First-principles data

Compound, Symmetry, System, Method, Remark, Result, measured
ferroelectric LiNbO3, R3c, input structure in space group R3c, PBEsol, doubtful: it includes the strain energy of another functional's geometry, energy relative to the R-3c phase -25.38 meV atom⁻¹, -
ordered W0.5Mo0.5S2, -, 2D form, HSE06, -, E_vac − E_CBM 4.0 eV, -
chalcopyrite AgInSe2, -, -, PBE+U, -, calculated band gap E_g 0.0 eV, band gap = 1.24 eV (chalcopyrite)
K2PdC2, P-3m1, "-2.25% biaxial strain in the (10-10) plane, other dimensions held", PBEsol, doubtful, average electron effective mass 0.33 m0, -
Al2B2N3As, Cm, -, LDA, -, average volume per atom 11 A^3/atom, -
TaNb2C3, I4/mmm, -, PBEsol, -, theoretical density 10.14 g cm⁻³; average nearest-neighbor distance ⟨d_NN⟩ 2.211 Å; lattice constant a 3.143 Å; lattice constant c 13.35 Å; mean distance d_avg of the 6 nearest atoms from the C site 2.224 Å, -
Ni2Cu2N, P4/mmm, +1.6% uniaxial deformation along [110], SevenNet-l3i5 (machine-learned potential), -, E_strain 0.655 meV atom⁻¹; axial stress under uniaxial loading (tensile positive) 1.218 GPa, -
Ge2SSe, R-3m, -, SevenNet-0 (machine-learned potential), -, formation energy -0.2 eV per atom, -
FePtPdNi, Pmmm, +2% uniaxial deformation along [001], r2SCAN, -, density of states within about 0.2 eV of the Fermi energy 0.633 states/eV per atom; mean Fermi speed 3.726 10⁵ m/s; spin polarization near the Fermi level -60.38 %; maximum atom-resolved spin moment 3.457 μB, -
Ge9Si2C5, Pm, -, PET-MAD-S 1.6 (machine-learned potential), without LO-TO splitting, highest phonon wavenumber at q = 0 (without LO–TO splitting) 1429 cm⁻¹, -
zinc-blende CdTe, F-43m, "(001) biaxial strain, ε = -0.75%", PBEsol+D3, -, E_strain 0.533 meV atom⁻¹; half-trace of the in-plane stress tensor (compression negative) -0.310 GPa, -
CsLiPb2Cl6, P4/mmm, at 4.5 GPa, PBE, -, hole conductivity effective mass (directional harmonic mean) 0.355 m0, -
NaAuTe, P63/mmc, "+1% uniaxial strain along [0001], other dimensions held", MACE-MPA-0 (machine-learned potential), without LO-TO splitting, highest phonon wavenumber at q = 0 (without LO–TO splitting) 141 cm⁻¹, -
TiCo, P-6m2, -, r²SCAN+rVV10, -, average volume per atom 13 A^3/atom, -
zinc-blende InSb, -, -2% uniaxial deformation along [110], PBE+D3, -, average volume per atom 36 A^3/atom, unstrained InSb (F-43m): volume = 34.12 Å³/atom (diffraction)
Li4MoRu3P4, Amm2, -, r2SCAN, doubtful: it includes the strain energy of another functional's geometry, formation energy -0.7 eV per atom, -
NaZn2BO3F2, R-3c, at 5 GPa, optB88-vdW, -, enthalpy relative to the R32 phase 0.000 meV atom⁻¹, -
Al3NSb2, P3m1, lattice parameters set to Al3NAs2 values, revPBE, -, calculated band gap E_g 0.0 eV, -
TlAlP2, R3m, -, PBE+D4, -, formation energy -0.2 eV per atom, -
InGa2N2Sb, P3m1, -, PET-MAD-S 1.6 (machine-learned potential), -, average volume per atom 17 A^3/atom, -
rock-salt LiF, -, -1% uniaxial deformation along [001], PBE, -, average volume per atom 8 A^3/atom, unstrained LiF (Fm-3m): volume = 8.17 Å³/atom (diffraction)
γ-Mg2GeO4, -, "ε_biax = +2% in the (110) plane, all other strains zero", PBEsol, doubtful, hole conductivity effective mass (directional harmonic mean) 0.944 m0, -
Pb2GeSi5, Cm, -1% uniaxial strain along [010], r2SCAN, -, lattice constant a 8.175 Å; lattice parameter b 8.188 Å; lattice constant c 5.856 Å; theoretical density 5.316 g cm⁻³; average nearest-neighbor distance ⟨d_NN⟩ 2.463 Å; minimum first-shell coordination distance d_min of Si 2.404 Å, -
GaAl4Sb5, Cm, -, HSE06@PBE, -, calculated band gap E_g 1.5 eV, "Al0.8Ga0.2Sb (alloy, F-43m): band gap = 1.49 eV (300 K, cast ingot, p-type 8.6e17 to 2.8e18 cm-3, optical)"